211 MAX phase V2AlC: theory against experiment

Lattice constant a
- calculated, MS2: 2.885 Å
- calculated, revPBE: 2.919 Å
- calculated, PBE: 2.906 Å
- calculated, optB88-vdW: 2.908 Å
- calculated, HSE06: 2.874 Å
- calculated, vdW-DF-cx: 2.884 Å
- calculated, PBE+D3: 2.868 Å
- calculated, r²SCAN: 2.886 Å
- calculated, LDA: 2.857 Å
- calculated, revPBE+D3: 2.848 Å
- calculated, HSEsol: 2.857 Å
- calculated, PBEsol: 2.879 Å
- calculated, PBE0: 2.869 Å
- calculated, OFR2: 2.882 Å
- experiment: 2.911 Å (single crystal, single-crystal X-ray diffraction)

Lattice thermal conductivity at 300 K
- calculated, r²SCAN: 84 W/(m K)
- experiment: 48 W/(m K) (thermal conductivity, 298 K)

Resistivity at 300 K
- calculated, PBEsol: 16.25 μΩ cm
- calculated, r²SCAN: 19 μΩ cm
- calculated, phonons alone in r2SCAN, at 300 K: 18.59 μΩ cm
- experiment: 25 μΩ cm (211 MAX phase, 300 K)
- experiment: 80 μΩ cm (polycrystal, 295 K, four-probe)
- experiment: 26 μΩ cm (295 K)